DFT results

hexagonal IrGe (P6$_3$/mmc) by PET-OMAD-S (machine-learned potential) => ΔH$_f$ -0.28 eV atom⁻¹ [measured: IrGe (Pnma): formation enthalpy -66.21 kJ/mol, or -0.3431 eV/atom (direct synthesis calorimetry)]
VPd3 (Pm-3m) by r2SCAN (remark: without LO-TO splitting) => highest-frequency Γ mode without LO–TO splitting 216 cm^-1
orthorhombic BaSrZn$_4$ (Imm2) by PET-OMat-S (machine-learned potential) (remark: doubtful: it relaxed to a cell whose proportions differ from the given one's by over 8%) => lowest optical-branch frequency at the BZ center (negative for an imaginary mode) 36.14 cm^-1
rhombohedral ZrSeHCl (R3m) by MACE-MPA-0+D3(BJ) (machine-learned potential) => highest zone-center phonon frequency of the computed cell 1129 cm^-1
Zr6AuSn (Pm-3) by LDA (remark: doubtful: it includes the strain energy of another functional's geometry) => ΔH$_f$ -0.43 eV atom⁻¹
Ruddlesden-Popper Ba$_2$ZrO$_4$ (I4/mmm), external pressure of 9 GPa by HSE06 => computed bandgap 4.63 eV
orthorhombic barium thiosilicate (Ama2) by r2SCAN => lowest optical-branch frequency at the BZ center (negative for an imaginary mode) 37.32 cm^-1, mean electronic dielectric constant ε$_∞$ 4.310, directionally averaged long-wavelength refractive index 2.076
tetragonal Ta$_4$AlW$_5$ (P4/mmm), biaxially strained by -1% in the (001) plane by r2SCAN => a-axis lattice constant 3.245 Å, c-axis lattice parameter 15.54 Å, theoretical density 16.95 g/cm³, mean nearest-neighbour distance 2.758 Å, distance from tungsten to the closest atom in its first coordination shell 2.671 Å, maximum first-shell bond length around tungsten 3.245 Å
TiIrZnAl (F-43m) by PET-OMat-S (machine-learned potential) (remark: without LO-TO splitting) => highest-frequency Γ mode without LO–TO splitting 283 cm^-1
Na2Li2Cd2Se3S (C2) by mBEEF => computed bandgap 1.73 eV
Mg2GaBiO6 (R3), -1.5% biaxial strain in the (10-10) plane by PBEsol => static dielectric constant κ 13.5
Ta4Si3Ge (C2/m) by optB86b-vdW => electronic density of states near the Fermi level (within about 0.2 eV) 0.389 states/eV per atom
tetragonal YCo$_2$BGe (I4mm) by PBEsol => lowest optical-branch frequency at the BZ center (negative for an imaginary mode) 176.1 cm^-1, ρ$_{ab}$ (phonon-limited, 300 K) 23.04 μΩ-cm, phonon-induced electrical resistivity in the c direction at 300 K 8.009 μΩ-cm, electron-phonon coupling constant λ 0.257, electronic mean free path ℓ at 300 K 8.692 nm
hexagonal Sr$_3$PdAl$_3$Ge$_2$ (P$\bar{6}$2m) by PBEsol => bulk modulus B$_0$ 60 GPa
Mg2ZnCdTi2O8 (Imm2) by PBE0 => lowest optical-branch frequency at the BZ center (negative for an imaginary mode) 41.58 cm^-1
ordered HgS0.2Se0.2Te0.6 (#160), uniaxial [0001] strain of +1% by SOGGA => lowest optical-branch frequency at the BZ center (negative for an imaginary mode) 15.37 cm^-1